First-principles data

Crystal  Space group  Case  Functional  Remark  Result  expt.
ordered Ga0.2Al0.8As0.4P0.6  #1  -  GW (G0W0 from PBEsol)  -  calculated energy band gap 2.06 eV  -
In2GaAl3Sb6  #8  -  optB88-vdW  -  E_f -0.20 eV/atom  -
ordered Si0.5Ge0.25Sn0.25  #156  -  PBE  -  E_f 0.14 eV/atom  -
Ba2LiOsO6  #225  tungsten dopant on an osmium site (W_Os), 1/4 substitution  LDA  doubtful  DOS within ~0.4 eV of EF 0.237 states/eV per atom  -
normal spinel Zn2SnO4  #227  nitrogen dopant on an oxygen site (N_O), 12.5% N doping  B3LYP  -  calculated energy separation between the highest filled and lowest empty states 0.000 eV; M_tot per cell 1 μB; largest local magnetic moment (spin contribution) 0.569 μB  -
Ge2N2O  Cmc21  -  PET-OMat-S (machine-learned potential)  -  cell volume per atom 14.3 Å³/atom  volume = 13.68 Å³/atom (diffraction)
willemite-II Si3N4  -  boron dopant on a silicon site (B_Si), 1/12 substitution  PBE  -  calculated largest energy gap near the Fermi level 3.657 eV; calculated energy separation between the highest filled and lowest empty states 0.000 eV  undoped Si3N4 (amorphous): band gap = 5.0 eV (298 K)
SnNbVS6  Cm  sheet, 2 layers  r2SCAN  -  DOS within ~0.2 eV of EF 0.254 states/eV per atom; spin polarization ratio near the Fermi energy 29.34 %; largest local magnetic moment (spin contribution) 1.273 μB  -
Cs2YAgF6  #225  -  PBE  -  E_f -2.96 eV/atom  -
Ta2AgAl5  #123  neutral silver vacancy (V_Ag), vs. pure elements, 32 atoms/cell  SevenNet-l3i5 (machine-learned potential)  -  formation energy E_f 0.38 eV  -
Cd4Te3Se  P63mc  -  PET-MAD-S 1.6+D3(BJ) (machine-learned potential)  -  E_f -0.58 eV/atom  -
Ge3H  -  isolated sheet, Br substitution at the outermost H sites  LDA  doubtful: the k-points may have missed a band edge, or a crossing of bands  ionization energy 5.61 eV  -
ordered GaP0.5As0.25Sb0.25  #160  tellurium dopant on an arsenic site (Te_As), 1/4 substitution  r2SCAN  doubtful  substitution energy 1.07 eV  -
ordered Ta0.5Nb0.5P  #44  -  PBEsol  doubtful: it includes the strain energy of another functional's geometry  E_f -1.05 eV/atom  -
B2 RuSi  -  (110) slab, 6.2 Å thin film  PBEsol  -  surface energy per unit area 1.99 J/m2  -
TiBr3  #2  -  PBE+D3(BJ)  -  DOS within ~0.2 eV of EF 0.481 states/eV per atom; spin polarization ratio near the Fermi energy 99.93 %; largest local magnetic moment (spin contribution) 0.749 μB  -
ordered Sn0.25Ge0.75Se  #11  -  r²SCAN+rVV10  -  hole eff. mass (directional harmonic avg.) 0.153 m0  -
TaWO4  #65  bromine dopant on an oxygen site (Br_O) (next to 2 Ta and 1 W), 25% Br doping  r2SCAN  -  DOS within ~0.4 eV of EF 0.401 states/eV per atom  -
ordered Al0.75In0.25As0.25Sb0.75  #160  (11-20) slab, 8.7 Å thin film  HSEsol  -  electron affinity χ 4.13 eV  -
PtNiCuAl3  #99  -  SevenNet-l3i5 (machine-learned potential)  -  cell volume per atom 13.4 Å³/atom  -
LiCo6P4  #187  tellurium dopant on a phosphorus site (Te_P) (9-fold site), 12.5% Te doping  r2SCAN  -  DOS within ~0.4 eV of EF 0.586 states/eV per atom  -
chalcopyrite CdSnP2  -  (110) slab, 4.2 Å thin film  optB88-vdW  -  surface energy per unit area 0.64 J/m2  -
ordered Sn0.5Ge0.25Si0.25  #160  -  PET-OMat-S (machine-learned potential)  -  E_f 0.18 eV/atom  -
ZrTaC2  #123  (110) slab, 9.2 Å thin film  PBEsol  -  DOS within ~0.2 eV of EF 0.227 states/eV per atom  -